Calculations on monoclinic BaNiFeF7 (C2) with r2SCAN meta-GGA yield a net magnetic moment of 0.00 μB/atom.
With PBE+D3(BJ), we obtain for hexagonal TiReS4 (P-6m2) a formation energy of -0.85 eV/atom.
Calculations on Cr2CN (P-6m2) (-4.5% uniaxial strain along [0001]) with DFT (PBE) yield a lattice constant a of 2.731 Å, a lattice constant c of 9.931 Å, a density of 6.730 g/cm³, a mean distance to the nearest neighbour of 2.004 Å, a shortest distance from C to its first shell of neighbours of 2.008 Å and a longest distance from C to its first shell of neighbours of 2.012 Å.
With PET-OMAD-S (machine-learned potential), we obtain for monoclinic Ca2VN3 (C2/c) (under biaxial strain of +2.25% in the (001) plane) a volume of 14.1 Å³/atom. When unstrained Ca2VN3 (C2/c) is measured, the volume is 14.09 Å³/atom (293 K, diffraction).
With TPSS, we obtain for trigonal ordered Sn1.5Ge0.5C (P3m1) (remark: doubtful: it includes the strain energy of another functional's geometry) a formation energy of 0.66 eV/atom.
Calculations on orthorhombic ordered Mg0.4Zn0.6O (Imm2) (under biaxial strain of +3% in the (010) plane) with r2SCAN meta-GGA (remark: doubtful) yield a hole mass (harmonic mean over directions) of 1.210 m_e.
With DFT (PBE), we obtain for trigonal lanthanum yttrium oxide (P3m1) (+2.4% (0001) biaxial strain, out-of-plane dimension fixed) a mean electron effective mass of 1.00 m_e.
Calculations on orthorhombic Pb2Al3 (Immm) (keeping the Ga2Al3 lattice) with DFT (PBEsol) yield a mean distance to the nearest neighbour of 2.552 Å and a mean distance from the Pb site to its 12 nearest neighbours of 2.938 Å.
Calculations on trigonal HfMo2CN2 (P3m1) (under 2 GPa) with DFT (PBEsol) yield a volume of 12.2 Å³/atom.
With DFT (PBEsol), we obtain for tetragonal ordered Si0.5Ge0.5 (I-4m2) a mean electron effective mass of 0.26 m_e.
With GW (G0W0 from PBE), we obtain for CuI (P4/nmm) a calculated smallest direct gap of 2.360 eV. When CuI (F-43m) is measured, the band gap is 2.95 eV.
With GFN1-xTB (tight binding), we obtain for monoclinic ordered MoS1.25Se0.75 (Pm) (under biaxial strain of -0.8% in the (001) plane) (remark: doubtful: it relaxed to a cell whose proportions differ from the given one's by over 8%) a volume of 18.5 Å³/atom.
With DFT-LDA, we obtain for monoclinic InGa2AlSb4 (Cm) a volume of 29.7 Å³/atom.
Calculations on rhombohedral ordered Sc0.5In0.5N (R-3m) (under uniaxial strain of -1.5% in the [0001] direction) with r2SCAN meta-GGA yield an energy relative to the unstrained cell of 2.881 meV/atom and a uniaxial stress, positive in tension of -5.104 GPa.
Calculations on orthorhombic germanium (Cmcm) with r2SCAN meta-GGA (remark: without LO-TO splitting) yield a highest zone-center phonon frequency of 309 cm-1. Measurements on Ge (Fd-3m) find a highest zone-centre phonon of 300 cm⁻¹ (at room temperature, by Raman spectroscopy, on intrinsic Ge).
Calculations on orthorhombic BaSrZrTiO6 (Pmmm) with MACE-MPA-0 (machine-learned potential) (remark: without LO-TO splitting) yield a highest zone-center phonon frequency of 744 cm-1.
With r2SCAN meta-GGA, we obtain for rhombohedral Li4Mn3O8 (R-3m) a net magnetic moment of 0.60 μB/atom.
Calculations on monoclinic ordered Mg0.5Zn0.5O (Cm) (under biaxial strain of +0.5% in the (010) plane) with DFT (PBEsol) yield a volume of 11.9 Å³/atom.
Calculations on monoclinic V2TaNbSe8 (C2/m) with DFT-LDA yield a volume of 19.3 Å³/atom.
Calculations on Ti2SnO6 (C222) with GW (G0W0 from PBE) yield a calculated smallest direct gap of 5.510 eV.
Calculations on tetragonal PrPdInO4 (I4mm) with r2SCAN meta-GGA yield a calculated band gap of 0.00 eV.
With PET-MAD-S 1.6 (machine-learned potential), we obtain for cubic ordered Cd0.25Zn0.75S (P-43m) a volume of 20.9 Å³/atom.
Calculations on LaY (P-6m2) (at 4 GPa) with DFT (PBEsol) yield a volume of 30.0 Å³/atom.
Calculations on tetragonal Hf3GeO8 (P-4m2) with HSE06@PBE yield a calculated smallest direct gap of 2.550 eV.
With HSE06 hybrid DFT, we obtain for trigonal YScN2 (P3m1) (under uniaxial strain of +3% in the [0001] direction) a calculated band gap of 0.94 eV.
Calculations on orthorhombic PtNi5 (Cmmm) with MEAM (force field) yield a volume of 11.6 Å³/atom.
Calculations on tetragonal ordered GaP0.5As0.5 (P-4m2) (keeping the In2PAs lattice) with GFN1-xTB (tight binding) yield an elastic constant C44 of 27.81 GPa, a Poisson's ratio (Hill average) of 0.148, a longitudinal speed of sound in a polycrystal of 4.057 km/s, a transverse speed of sound in a polycrystal of 2.608 km/s and an elastic Debye temperature of 283.3 K.
Calculations on monoclinic MnFe2Co (C2/m) with LDA (VWN) yield a density of states within about 0.2 eV of the Fermi level of 1.214 states/eV per atom, a spin polarisation near the Fermi level of 33.42 % and a largest spin moment on one atom of 2.419 μB.
Calculations on MgZn2Se3 (P3m1) with DFT-LDA yield a volume of 23.1 Å³/atom.
With DFT (PBE), we obtain for tetragonal WGeSi (I4mm) (under biaxial strain of +1% in the (001) plane) a density of states within about 0.2 eV of the Fermi level of 0.167 states/eV per atom, a mean Fermi velocity of 4.652 10⁵ m/s, an energy relative to the unstrained cell of 3.894 meV/atom and a mean in-plane stress, positive in tension of 4.213 GPa.
With DFT (PBEsol), we obtain for a freestanding sheet of tin selenide (ε_biax = -1% in plane) a hole mass (harmonic mean over directions) of 0.114 m_e.
Calculations on monoclinic ordered Ge0.75Si0.25 (P2/m) with DFT (PBE) yield a lowest optical phonon at the zone centre (negative if imaginary) of 59.59 cm⁻¹.